Calculated properties

DFT (PBE) predicts that TiRh$_{2}$CuAl$_{8}$ (Cmmm, orthorhombic) has a density of states within about 0.4 eV of the Fermi level of 0.389 states/eV per atom.
HSE06@PBE predicts that Ge$_{2}$As$_{2}$Te$_{5}$ (P-3m1, trigonal) (-2% biaxial strain in the (0001) plane) has a computed smallest direct gap of 0.613 eV.
HSE06 hybrid DFT gives SrFeCO$_{2}$ (P4/mmm, tetragonal) (spins ferromagnetic) a net moment of 0.37 μB/atom.
PET-OMAD-S+D3(BJ) (machine-learned potential) gives hexagonal K$_{3}$Sb a shear modulus (Hill average) of 8.18 GPa, a Young's modulus (Hill average) of 20.62 GPa, an elastic constant C11 of 29.91 GPa, an elastic constant C12 of 11.64 GPa, an elastic constant C13 of 3.45 GPa and an elastic constant C33 of 32.63 GPa.
PET-MAD-S 1.6 (machine-learned potential) gives InGaP$_{2}$ (P3m1, trigonal) a volume of 22.9 Å³/atom.
revTPSS gives Li$_{3}$Au (Fm-3m, cubic) a volume of 15.3 Å³/atom. In experiments on it, the volume is 15.64 Å³/atom (diffraction).
DFT-LDA gives hexagonal close-packed Ni (-0.8% uniaxial strain along [1-100]) a volume of 10.1 Å³/atom. In experiments on unstrained Ni (Fm-3m), the volume is 10.94 Å³/atom (diffraction).
DFT (PBEsol) predicts that MgHg$_{3}$Te$_{4}$ (Pm, monoclinic) has a volume of 34.3 Å³/atom.